Computed values

Calculations on Fe2V (No. 71) with r2SCAN meta-GGA (remark: doubtful) yield a lowest optical phonon frequency at Γ (imaginary shown as negative) of 232.9 cm⁻¹. With DFT-LDA, we obtain for PbCdSSe (C2/m) a formation energy per atom of -0.53 eV per atom. In experiments on unstrained MoTe2 (P63/mmc), the volume is 24.96 Å³/atom (diffraction). Calculations on MoTe2 (No. 187) (biaxial ε∥ = +1%, (0001) plane) with r2SCAN+rVV10 yield an atomic volume of 28.8 Å³/atom. Experiment gives unstrained CN (Pbca) a highest zone-centre phonon of 2340 cm⁻¹ (20 K, Raman spectroscopy). Calculations on CN (No. 58) (biaxial ε∥ = -1.5%, (010) plane) with r2SCAN meta-GGA (remark: without LO-TO splitting) yield a highest optical phonon frequency at Γ of 1392 cm⁻¹. With DFT (PBEsol), we obtain for AuAsO4 (No. 82) a calculated minimum direct band gap of 2.234 eV. With MACE-MPA-0 (machine-learned potential), we obtain for TiZrAs (No. 139) (external pressure of 15 GPa) an atomic volume of 16.3 Å³/atom. With LAK, we obtain for NiZrGe (No. 189) a near-Fermi-level density of states (DOS, window half-width ≈ 0.2 eV) of 0.470 states/eV per atom. With DFT (PBEsol), we obtain for GaSc2Y3N6 (No. 12) a formation energy per atom of -1.53 eV per atom. Calculations on MoPt3Cu2 (P4/mmm) with mBEEF yield a formation energy per atom of -0.29 eV per atom. With DFT-LDA, we obtain for Cd2OSe (P3m1) (at 1 GPa) an atomic volume of 20.7 Å³/atom. With r2SCAN meta-GGA, we obtain for A15 V3Ge (No. 223) (under +2.4% shear between [001] and [110]) a near-Fermi-level density of states (DOS, window half-width ≈ 0.2 eV) of 1.391 states/eV per atom, a strain energy per atom of 0.986 meV/atom and a shear stress component of 1.179 GPa. Calculations on ordered Mg0.8Zn0.2O (No. 139) (biaxial ε∥ = +2.4%, (001) plane) with r2SCAN meta-GGA yield a lattice strain Δd/d0 of the (001) planes of -1.592 %. Calculations on Ti3Sc2N4 (No. 164) (cell parameters taken from Sc2Hf3N4) with HSE06 hybrid DFT (remark: doubtful) yield a near-Fermi-level density of states (DOS, window half-width ≈ 0.2 eV) of 0.333 states/eV per atom. In the lab, InAs (wurtzite, P63mc) shows a band gap of 0.44 eV (nanostructure, 300 K, polarized photocurrent spectroscopy). With DFT (PBEsol), we obtain for wurtzite InAs (+2% [11-20] uniaxial strain, lateral dimensions fixed) a calculated electronic band gap of 0.00 eV. With DFT (PBEsol), we obtain for Pd2Si (No. 139) a near-Fermi-level density of states (DOS, window half-width ≈ 0.4 eV) of 0.452 states/eV per atom and a highest zone-center phonon frequency of the computed cell of 360.0 cm⁻¹. With r2SCAN meta-GGA, we obtain for AuRhNb6 (No. 200) an atomic volume of 17.4 Å³/atom.